First-principles data

optB86b-vdW run on Mg3Au4Al [P4/mmm, tetragonal] finished: formation enthalpy = -0.55 eV atom⁻¹
HSE06+D3(BJ) run on ZnAl2SnO6 [P-3m1, trigonal] finished: calculated direct band gap = 0.527 eV
DFT (PBEsol) run on Na2POF5 [Imm2] finished: lowest ω_opt(Γ) (< 0 if imaginary) = -67.21 cm-1, average electronic part of the relative permittivity = 1.806, n_avg (long-wavelength limit, mean over directions) = 1.344
PET-OMat-S (machine-learned potential) run on La4Ti3O12 [R-3, rhombohedral], ε_biax = +2.4% in the (11-20) plane finished: volume per atom = 13.0 Å3/atom; vs experiment: unstrained La4Ti3O12 (R-3): volume 12.33 Å³/atom (diffraction)
SevenNet-0 (machine-learned potential) run on AgIn3Sb2Te2 [P-4m2] (remark: without LO-TO splitting) finished: highest Γ-point phonon frequency = 162 cm-1
HSE06 hybrid DFT run on HgIn2Te3Se [Cm, monoclinic] finished: calculated band gap Eg = 1.18 eV
HSE06 hybrid DFT run on AgCuCo2O4 [P-6m2, hexagonal] finished: conduction-band effective mass = 0.75 m0
DFT (PBEsol) run on Co3IrSb4Te4 [R3, rhombohedral] finished: isotropic shear modulus μ (Hill approximation) = 79.48 GPa, Young's modulus E in the Hill approximation = 194.5 GPa, highest Γ-point phonon frequency of the simulation cell = 250.3 cm-1, E_mix (ref. IrSbTe and CoSbTe, both P213) = 7.545 meV per atom, ν_VRH = 0.224, polycrystalline longitudinal sound velocity = 4.882 km/s
GLLB-SC run on HfO2 (hafnium oxide) [P4_2/nmc, tetragonal] finished: calculated band gap Eg = 7.89 eV; vs experiment: HfO2 (monoclinic, P21/c): band gap 5.7 eV
r2SCAN-L run on Zr2Mo3Ir [R-3m, rhombohedral], +4.5% [11-20]/[1-100] shear strain finished: density of states within about 0.2 eV of the Fermi energy = 0.774 states/eV per atom
DD-RSH-CAM run on BeSiN2 (beryllium silicon nitride) [I-42d, tetragonal] finished: calculated band gap Eg = 7.41 eV
HSE06 hybrid DFT run on NiAlSn [F-43m, cubic] finished: bulk modulus K = 118 GPa
DFT (PBEsol) run on LaY2NC2 [P-3m1], +2% biaxial strain in the (0001) plane finished: density of states within about 0.2 eV of the Fermi energy = 1.123 states/eV per atom, strain-induced change in total energy = 9.463 meV per atom, mean in-plane stress σ∥ (positive = tensile) = 4.372 GPa
DFT-LDA run on CsCl-type potassium hydride [Pm-3m, cubic], ε_biax = -1.2% in the (001) plane finished: volume per atom = 16.6 Å3/atom; vs experiment: unstrained KH (Fm-3m): volume 23.15 Å³/atom (diffraction)
MACE-MPA-0 (machine-learned potential) run on In4SbAsBi2 [I-4, tetragonal] finished: formation enthalpy = -0.07 eV atom⁻¹
PET-MAD-S 1.6 (machine-learned potential) run on CaRh3GaGe [P-6m2] finished: single-crystal elastic constant C44 = 78.70 GPa, ν_VRH = 0.273, polycrystalline longitudinal sound velocity = 5.483 km/s, transverse elastic wave velocity in the polycrystal = 3.066 km/s, Debye temperature derived from elastic moduli = 394.2 K
SG4 run on Cu4Zr2Se5S [Cm, monoclinic] finished: volume per atom = 19.6 Å3/atom
HSE06 hybrid DFT run on Zr2AlN [R-3m, rhombohedral] finished: density of states within about 0.2 eV of the Fermi energy = 0.281 states/eV per atom, ⟨vF⟩ = 5.497 10⁵ m/s
DFT (PBEsol) run on GaGe [Cmc2_1, orthorhombic] finished: density of states within about 0.2 eV of the Fermi energy = 0.154 states/eV per atom, ⟨vF⟩ = 11.12 10⁵ m/s, unscreened plasma energy averaged over polarisation directions = 5.384 eV, ρ0λ averaged over transport directions = 23.28 10⁻¹⁶ Ω m²
r2SCAN meta-GGA run on NiZn2Si [I4/mmm, tetragonal] finished: density of states within about 0.2 eV of the Fermi energy = 0.377 states/eV per atom, ⟨vF⟩ = 7.053 10⁵ m/s
DFT-LDA run on TaZr3C4 [Pm-3m, cubic], lattice fixed to that of TaTi3C4 finished: density of states within about 0.2 eV of the Fermi energy = 0.216 states/eV per atom
SCAN run on ZrTaVSi6 [P2, monoclinic] finished: formation enthalpy = -0.41 eV atom⁻¹
r2SCAN+D3(BJ) run on Al3GaP2As2 [Amm2, orthorhombic], -1.6% strain applied along the [100] axis finished: lowest ω_opt(Γ) (< 0 if imaginary) = 78.60 cm-1, average electronic part of the relative permittivity = 8.299, n_avg (long-wavelength limit, mean over directions) = 2.881
MACE-MPA-0 (machine-learned potential) run on NaSr2AcTe3Se [Pm, monoclinic] finished: formation enthalpy = -1.65 eV atom⁻¹